Computed values

crystal, symmetry, system, theory, remark, result, experimental value
HgZnTe2, P63mc, -, PET-OMat-S (machine-learned potential), -, shear modulus (VRH average) 15.83 GPa; aggregate Young's modulus Y (VRH) 41.63 GPa; elastic constant C11 57.94 GPa; elastic constant C12 29.36 GPa; elastic constant C13 23.29 GPa; elastic constant C33 70.15 GPa, -
V2SiN2S2, P-6m2, -, MACE-MPA-0 (machine-learned potential), -, incompressibility 156 GPa, -
ScBi2FeO6, R3, -, HSEsol, "not the ground state; doubtful: the step to a band edge, which was taken from another method's bands, may not hold here", calculated bandgap 3.43 eV, -
orthorhombic TaW2CN2, Amm2, -, GGA-PBEsol, -, E_form -0.56 eV atom⁻¹, -
cubic Fe, Fm-3m, -, GGA-PBE, doubtful, density of states within about 0.2 eV of the Fermi energy 1.708 states/eV per atom; Fermi-surface average of v_F 3.593 10⁵ m/s; shear modulus (VRH average) 177.7 GPa; aggregate Young's modulus Y (VRH) 441.8 GPa; elastic constant C11 428.4 GPa; elastic constant C12 216.0 GPa, "Fe (Im-3m): shear modulus 81.6 GPa (293 K), Young's modulus 197 GPa (refined iron)"
HfZr4N5, I4/m, -, WC, -, density of states within about 0.2 eV of the Fermi energy 0.318 states/eV per atom, -
hexagonal Co2MoVP4, P-6m2, +3% uniaxial strain along [0001], GGA-PBEsol, -, volume 12.7 Å^3/atom, -
Li3As, Fm-3m, -, PET-OMat-S (machine-learned potential), -, incompressibility 39 GPa, -
Ge2PBr, -, "two-dimensional crystal, +2.4% biaxial strain in its plane", HSE06 hybrid DFT, -, CBM depth below vacuum 4.41 eV, -
HfS2, -, sheet, GLLB-SC, -, calculated bandgap 2.49 eV, -
rhombohedral Pt3TeO6, R3, on the lattice of Ni3TeO6, GGA-PBE, -, mean NN distance 2.021 Å; ⟨d⟩ from the Pt site to its 6 NNs 2.135 Å, -
rhombohedral Pb4SSe2Te, R3m, -1% biaxial strain in the (0001) plane, GGA-PBE, -, length of lattice vector a 4.375 Å; lattice constant c 43.76 Å; crystallographic density D_x 7.873 g/cm^3; mean NN distance 3.085 Å; shortest center-to-vertex distance in the Se coordination polyhedron 3.090 Å; first-shell Se bond distance (max.) 3.112 Å, -
beta-Si3N4, P63/m, at 9 GPa, GGA-PBE, -, direction-averaged hole mass m_h (harmonic mean) 1.022 m_0, -
rhombohedral SrAl2SnO6, R32, -, GGA-PBEsol, doubtful, direction-averaged hole mass m_h (harmonic mean) 2.255 m_0, -
Zn2SSe, P3m1, -, DFT-LDA, -, volume 20.2 Å^3/atom, -
tetragonal FePtNi6, P4/mmm, -, LAK, -, density of states within about 0.2 eV of the Fermi energy 0.875 states/eV per atom; spin polarization near the Fermi level -66.05 %; highest spin magnetic moment among all atomic sites 3.165 Bohr magnetons, -
trigonal ordered Sn0.125Si0.875C, P3m1, -, PET-MAD-S 1.6 (machine-learned potential), -, volume 11.1 Å^3/atom, -
cubic ordered Cd0.25Hg0.75Se, P-43m, -1.5% biaxial strain in the (001) plane, PET-MAD-S 1.6 (machine-learned potential), -, volume 29.3 Å^3/atom, -
trigonal PdPtTe2, P-3m1, -, GGA-PBE, -, E_form -0.29 eV atom⁻¹, -
trigonal InAuSb2, P3m1, -, GGA-PBEsol, -, frequency of the lowest Γ-point optical mode (negative values denote imaginary frequencies) 25.08 1/cm, -
AcI3, P63/m, -, HSE06 hybrid DFT, -, calculated minimum direct band gap 3.748 eV, -
TiSiN2O, Cm, -, HSE06 hybrid DFT, -, calculated minimum direct band gap 3.390 eV, -
rhombohedral InGaPSb, R3m, -, GGA-PBEsol, -, length of lattice vector a 4.239 Å; lattice constant c 20.74 Å; crystallographic density D_x 5.206 g/cm^3; mean NN distance 2.476 Å; shortest center-to-vertex distance in the Ga coordination polyhedron 2.354 Å; first-shell Ga bond distance (max.) 2.617 Å, -
cubic HfSiO4, F-43m, -, SevenNet-0+D3(BJ) (machine-learned potential), -, volume 23.2 Å^3/atom, HfSiO4 (I41/amd): volume 10.73 Å³/atom (diffraction)